cubic BaSrCrNbO$_6$ (space group F$\bar{4}$3m), ferromagnetically ordered by DD-RSH-CAM => calculated band gap 4.74 eV
tetragonal BaHfSe$_3$ (space group I4/mcm) by hybrid DFT (HSE06) => calculated band gap 1.63 eV
TiVMo2N4 (space group P3m1) by PET-MAD-S 1.6 (machine-learned potential) => single-crystal elastic constant C44 232.6 GPa, VRH Poisson's ratio 0.243, speed of sound (longitudinal, polycrystalline) 8.427 km/s, transverse sound velocity v$_t$ of the polycrystalline aggregate 4.910 km/s, Debye temperature Θ$_D$ from the average sound velocity 762.6 K
monoclinic InNbO$_4$ (space group P2/c), biaxially strained by -2% in the (001) plane by HSE06+BSE => binding energy of the first direct exciton 0.616 eV, first bright exciton energy E$_X$ 4.602 eV, refractive index at 589 nm including excitonic effects 2.302
tetragonal K$_2$HgSnSe$_4$ (space group I$\bar{4}$2m) by DFT (r2SCAN) => hole eff. mass (directional harmonic avg.) 0.997 mₑ, G$_{Hill}$ 12.85 GPa, VRH Young's modulus 32.43 GPa, single-crystal elastic constant C11 38.53 GPa, single-crystal elastic constant C12 13.19 GPa
rhombohedral Sc$_2$Fe$_3$Ir (space group R$\bar{3}$m), uud state by LDA+SOC => density of states N(E) averaged over approximately E$_F$ ± 0.2 eV 1.309 states/eV per atom, largest local magnetic moment (spin contribution) 1.321 μB, highest atom-resolved orbital moment m$_L$ in absolute value 0.066 μB, total energy with respect to the ferromagnetically initialised state 67.62 meV per Fe atom
AlB2-type CrB2 (space group P6/mmm), -1.5% biaxial strain in the (0001) plane by BEEF-vdW => volume 7.5 Å³ per atom [measured: unstrained CrB2 (P6/mmm): volume 7.82 Å³/atom (diffraction)]
tetragonal Ti$_8$Ru$_3$Pd (space group P4/mmm) by DFT (r2SCAN) => single-crystal elastic constant C33 239.2 GPa, single-crystal elastic constant C44 81.79 GPa, VRH Poisson's ratio 0.289, speed of sound (longitudinal, polycrystalline) 6.221 km/s, transverse sound velocity v$_t$ of the polycrystalline aggregate 3.386 km/s, Debye temperature Θ$_D$ from the average sound velocity 452.6 K
monoclinic Ta$_2$NbRe$_4$ (space group C2/m) by hybrid DFT (HSE06) => density of states N(E) averaged over approximately E$_F$ ± 0.2 eV 0.424 states/eV per atom
orthorhombic SrCdCu$_4$O$_6$ (space group Pmm2) by DFT (r2SCAN) => density 6.041 g/cm³, avg. NN distance r$_{NN}$ 1.974 Å, cell length a 3.968 Å, lattice parameter b 10.80 Å, c 3.531 Å, mean distance between the strontium site and the 6 closest atoms 2.606 Å
trigonal RuIr (space group P$\bar{3}$m1), biaxially strained by -3% in the (0001) plane by SCAN (remark: doubtful: the average over energy may be far from the value at the Fermi level itself, and can even change the other way) => density of states N(E) averaged over approximately E$_F$ ± 0.2 eV 0.803 states/eV per atom
tetragonal TaMnCo$_6$ (space group P4/mmm), same cell size and shape as TaMnRh$_6$ by DFT (PBEsol) => density of states N(E) averaged over approximately E$_F$ ± 0.2 eV 1.439 states/eV per atom, spin polarisation near the Fermi level -71.84 %, largest local magnetic moment (spin contribution) 3.437 μB
tetragonal Ba$_4$GeBr$_{10}$ (space group I4/m) by hybrid DFT (HSE06) => density 4.349 g/cm³, avg. NN distance r$_{NN}$ 3.187 Å, cell length a 11.96 Å, c 7.584 Å, mean distance between the germanium site and the 8 closest atoms 3.108 Å
Al2TaC2 (space group C2/m), C2/m order by HSE12s (remark: doubtful: it includes the strain energy of another functional's geometry) => relative energy E$_{rel}$ (reference: C2/c ordering) 4.351 meV atom⁻¹
NaHSe (space group P21/m) by PBE0 => lowest optical phonon frequency at Γ (imaginary shown as negative) 52.76 1/cm
orthorhombic Li$_2$CdSiSe$_2$Te$_2$ (space group Fmm2) by DFT (r2SCAN) => formation enthalpy -0.78 eV atom⁻¹
monoclinic HgPbSSe (space group P2/m), external pressure of 4.5 GPa by DFT (PBEsol) (remark: doubtful: the reference from which the result counts may be unsound) => relative volume change -32.26 %
orthorhombic Au$_2$CdPbS$_4$ (space group Pmn2$_1$) by WC (remark: doubtful: the gap is so narrow that the bands may be inverted) => CBM effective mass 0.62 mₑ
CoIr6Al (space group P4/mmm) by PET-OMat-S (machine-learned potential) => volume 14.0 Å³ per atom
tetragonal SnCd$_3$Se$_4$ (space group I4/mmm), biaxially strained by -2% in the (001) plane by PET-MAD-S 1.6 (machine-learned potential) => volume 23.3 Å³ per atom
CH8AsN3O4 (space group P21/c) by DSH => calculated band gap 8.26 eV
orthorhombic MnRh$_5$Ga$_6$ (space group Immm) by PBEsol+DMFT => largest paramagnetic-state d-shell local moment at long times 0.893 μB, maximum short-time (τ = 0) d-shell moment 2.105 μB, ratio of the quasiparticle effective mass to the band mass 1.484
tetragonal SnSi$_4$ (space group I4$_1$/amd) by DFT (PBEsol) => G$_{Hill}$ 48.59 GPa, VRH Young's modulus 121.0 GPa, single-crystal elastic constant C11 150.8 GPa, single-crystal elastic constant C12 32.54 GPa, single-crystal elastic constant C13 54.21 GPa
tetragonal Y$_2$IrZn (space group P4/mmm) by WC (remark: doubtful) => mean carrier speed at the Fermi energy 5.229 10⁵ m/s
rhombohedral ZnCuSn$_2$O$_6$ (space group R3) by DFT-LDA => density of states N(E) averaged over approximately E$_F$ ± 0.2 eV 0.442 states/eV per atom, spin polarisation near the Fermi level -99.50 %, largest local magnetic moment (spin contribution) 0.600 μB
pyrochlore Y$_2$V$_2$O$_7$, biaxially strained by +1.5% in the (111) plane by DFT (r2SCAN) => net magnetization 0.18 μ_B/atom
rhombohedral Ag$_3$CuBr$_8$ (space group R$\bar{3}$m), external pressure of 2 GPa by hybrid DFT (HSE06) (remark: doubtful: the run may have ended in a false, metastable or unconverged electronic or spin state) => density of states N(E) averaged over approximately E$_F$ ± 0.4 eV 0.467 states/eV per atom
cubic perovskite PbVO$_3$, same cell size and shape as BaVO$_3$ by PBEsol+DMFT => largest paramagnetic-state d-shell local moment at long times 0.497 μB, maximum short-time (τ = 0) d-shell moment 1.594 μB, ratio of the quasiparticle effective mass to the band mass 1.734
orthorhombic N$_3$Cl (space group Cmc2$_1$), external pressure of 2 GPa by r2SCAN+D3(BJ) => CBM effective mass 1.27 mₑ
orthorhombic Al$_5$P$_2$AsSb$_2$ (space group Imm2) by hybrid DFT (HSE06) => calculated band gap 1.53 eV
cubic SnTe$_2$ (space group Pa$\bar{3}$), biaxially strained by -1.5% in the (111) plane by DFT (r2SCAN) => calculated band gap 0.00 eV
monoclinic In$_3$Ga$_2$As$_5$ (space group C2) by r2SCANh => calculated band gap 0.82 eV